Calculated properties

triclinic AgFeClBr3 [#1] by MACE-MPA-0 (machine-learned potential) → volume per atom 34.9 Å^3/atom
Mg2ZnCdO4 [P1], P1 order by r2SCAN meta-GGA → volume per atom 10.4 Å^3/atom
tetragonal SiC [#115] by DFT-LDA → volume per atom 10.4 Å^3/atom [expt.: SiC (R3m): volume 10.33 Å³/atom (diffraction)]
tetragonal Ag2NiAu [#123], 1.5 GPa by EAM (force field) → volume per atom 15.5 Å^3/atom
tetragonal MgHg4STe4 [#119] by r2SCAN meta-GGA → volume per atom 33.2 Å^3/atom
tetragonal PbCdS2 [#123] by DFT-LDA → volume per atom 22.2 Å^3/atom
CdPt4PdSb [P4/mmm] by optB86b-vdW → volume per atom 17.5 Å^3/atom
rhombohedral LaSiO [#166] by TM → volume per atom 19.9 Å^3/atom